Computed values

Within r2SCAN+SOC, Ti₅Pd (Cmmm) (under uniaxial strain of +3% in the [100] direction) is found to have an electronic density of states near the Fermi level (within about 0.2 eV) of 1.346 states/eV per atom, a strain energy per atom of 4.312 meV/atom and a σ (uniaxial, tension positive) of 2.172 GPa. TiPtSSe₃ (P3m1) was studied in r2SCAN+rVV10, where its electronic density of states near the Fermi level (within about 0.2 eV) equals 0.157 states/eV per atom. SrZrAu₂ (P4/mmm) was studied in HSE, where its electronic density of states near the Fermi level (within about 0.2 eV) equals 0.632 states/eV per atom, its ⟨vF⟩ equals 4.506 10⁵ m/s, its polycrystalline shear modulus in the Voigt-Reuss-Hill approximation equals 28.43 GPa, its Hill Young's modulus EH equals 75.93 GPa, its C11 equals 106.5 GPa and its C12 equals 73.43 GPa. MgPdGa (I4mm) was studied in HSEsol, where its electronic density of states near the Fermi level (within about 0.2 eV) equals 0.243 states/eV per atom and its ⟨vF⟩ equals 9.991 10⁵ m/s. Within GGA-PBEsol, rhodium (Rh) (P6₃/mmc) (-1% (0001) biaxial strain) is found to have an electronic density of states near the Fermi level (within about 0.2 eV) of 1.410 states/eV per atom, a ⟨vF⟩ of 4.346 10⁵ m/s, a direction-averaged ωp of 8.480 eV, an ab-plane unscreened plasma frequency of 8.440 eV, an intraband plasma frequency ωp (E ∥ c) of 8.560 eV and an orientation-averaged ρλ product of 3.888 10⁻¹⁶ Ω m². As measured, Rh (Fm-3m) has a product of resistivity and mean free path of 4.5 10⁻¹⁶ Ω m² (film, by Fuchs' model, Fuchs-Sondheimer fit of resistivity against thickness). As measured, unstrained Rh (Fm-3m) has a plasma energy of 4.16 eV (from infrared Drude fit, optical) and a plasma energy of 5.19 eV (from infrared Drude fit, optical). Within r2SCAN+SOC, BaMg₂Au₂ (I4/mmm) is found to have an electronic density of states near the Fermi level (within about 0.2 eV) of 0.448 states/eV per atom. hexagonal zirconium monoxide (under uniaxial strain of -0.8% in the [1-100] direction) was studied in DFT-LDA, where its electronic density of states near the Fermi level (within about 0.2 eV) equals 0.051 states/eV per atom. Ni₂CuIn (Pmmm) was studied in HSE, where its electronic density of states near the Fermi level (within about 0.2 eV) equals 0.299 states/eV per atom and its ⟨vF⟩ equals 7.077 10⁵ m/s. Rh₅Ni (P4/mmm) (under uniaxial strain of -2% in the [001] direction) was studied in GGA-PBEsol, where its electronic density of states near the Fermi level (within about 0.2 eV) equals 1.409 states/eV per atom, its strain energy per atom equals 4.091 meV/atom and its σ (uniaxial, tension positive) equals -5.291 GPa. FeGaSi (F-43m) was studied in rSCAN (remark: doubtful: a missing or small moment may come from starting with too little spin, or none), where its electronic density of states near the Fermi level (within about 0.2 eV) equals 0.787 states/eV per atom and its ⟨vF⟩ equals 4.405 10⁵ m/s. hexagonal Pd2Ge (P-62m) (-3% biaxial strain in the (0001) plane) was studied in LAK, where its electronic density of states near the Fermi level (within about 0.2 eV) equals 0.244 states/eV per atom, its strain energy per atom equals 11.37 meV/atom and its mean in-plane stress σ∥ (positive = tensile) equals -3.538 GPa. W₃Co (Pm-3n) (in the V₃Co lattice) was studied in DFT-LDA, where its electronic density of states near the Fermi level (within about 0.2 eV) equals 1.210 states/eV per atom and its largest local magnetic moment (spin contribution) equals 0.000 μ_B. Rb2NaHgF6 (Fm-3m) (on the lattice of Rb2NaZnF6) was studied in HSE (remark: doubtful: the average over energy may be far from the value at the Fermi level itself, and can even change the other way), where its electronic density of states near the Fermi level (within about 0.2 eV) equals 0.774 states/eV per atom. TaTiMo2 (Cmmm) was studied in optPBE-vdW, where its electronic density of states near the Fermi level (within about 0.2 eV) equals 1.141 states/eV per atom and its ⟨vF⟩ equals 3.962 10⁵ m/s. Within HISS+SOC, MgAu₂Sn (Fm-3m) is found to have an electronic density of states near the Fermi level (within about 0.2 eV) of 0.255 states/eV per atom and a ⟨vF⟩ of 10.83 10⁵ m/s. MgLaRhGe₂ (I-4m2) was studied in GGA-PBEsol, where its electronic density of states near the Fermi level (within about 0.2 eV) equals 0.434 states/eV per atom, its polycrystalline shear modulus in the Voigt-Reuss-Hill approximation equals 55.98 GPa, its Hill Young's modulus EH equals 142.1 GPa, its C11 equals 153.0 GPa, its C12 equals 77.65 GPa and its C13 equals 71.13 GPa. Within WC, TiOs2Sn (Fm-3m) is found to have an electronic density of states near the Fermi level (within about 0.2 eV) of 0.058 states/eV per atom. rock-salt indium arsenide was studied in GGA-PBEsol, where its electronic density of states near the Fermi level (within about 0.2 eV) equals 0.566 states/eV per atom, its ⟨vF⟩ equals 8.433 10⁵ m/s, its direction-averaged ωp equals 7.311 eV and its orientation-averaged ρλ product equals 8.897 10⁻¹⁶ Ω m². WC-type niobium nitride was studied in LAK, where its electronic density of states near the Fermi level (within about 0.2 eV) equals 0.063 states/eV per atom. CaAg₃B (P-6m2) (in the CaPt₃B lattice) was studied in WC+SOC, where its electronic density of states near the Fermi level (within about 0.2 eV) equals 0.410 states/eV per atom. Ta₄NbTiC₃ (P3m1) was studied in GGA-PBEsol (remark: doubtful: the k-mesh, or the interpolation on it, may be too coarse), where its electronic density of states near the Fermi level (within about 0.2 eV) equals 0.464 states/eV per atom. Ag₂La₃In (P4/mmm) was studied in DFT-LDA (remark: doubtful: the average over energy may be far from the value at the Fermi level itself, and can even change the other way), where its electronic density of states near the Fermi level (within about 0.2 eV) equals 1.097 states/eV per atom. HfCo₃Al₂ (P4/mmm) was studied in GGA-PBEsol, where its electronic density of states near the Fermi level (within about 0.2 eV) equals 0.546 states/eV per atom, its polycrystalline shear modulus in the Voigt-Reuss-Hill approximation equals 90.97 GPa, its Hill Young's modulus EH equals 234.4 GPa, its C11 equals 317.9 GPa, its C12 equals 81.01 GPa and its C13 equals 146.6 GPa. Within rev-vdW-DF2, Hf₂ZrAl (P4/mmm) is found to have an electronic density of states near the Fermi level (within about 0.2 eV) of 0.748 states/eV per atom and a ⟨vF⟩ of 2.929 10⁵ m/s. Within optB88-vdW, NbW4Mo (C2/m) (at 4 GPa) is found to have an electronic density of states near the Fermi level (within about 0.2 eV) of 0.414 states/eV per atom. AuCuSi (F-43m) was studied in r²SCAN, where its electronic density of states near the Fermi level (within about 0.2 eV) equals 0.346 states/eV per atom, its ⟨vF⟩ equals 11.61 10⁵ m/s, its direction-averaged ωp equals 8.894 eV and its orientation-averaged ρλ product equals 7.339 10⁻¹⁶ Ω m². TiWCu (I4mm) was studied in MS0, where its electronic density of states near the Fermi level (within about 0.2 eV) equals 0.819 states/eV per atom and its ⟨vF⟩ equals 3.344 10⁵ m/s. Within DFT-LDA, YCoIn₅ (P4/mmm) is found to have an electronic density of states near the Fermi level (within about 0.2 eV) of 0.376 states/eV per atom. NbV₃Ni₂ (Fmm2) was studied in r²SCAN, where its electronic density of states near the Fermi level (within about 0.2 eV) equals 1.105 states/eV per atom. HfMnAu₄ (C2/m) (strained +3% in shear between [010] and [100]) was studied in GGA-PBEsol, where its electronic density of states near the Fermi level (within about 0.2 eV) equals 0.382 states/eV per atom, its spin polarisation of the electronic states near the Fermi level equals 31.81 %, its largest local magnetic moment (spin contribution) equals 4.005 μ_B, its strain energy per atom equals 3.863 meV/atom and its shearing stress (τ) equals 2.408 GPa. Within r²SCAN, YAg₂Al₃ (P6/mmm) is found to have an electronic density of states near the Fermi level (within about 0.2 eV) of 0.237 states/eV per atom. Nb₂AlC (R3m) was studied in vdW-DF3-opt2, where its electronic density of states near the Fermi level (within about 0.2 eV) equals 0.391 states/eV per atom and its ⟨vF⟩ equals 4.857 10⁵ m/s.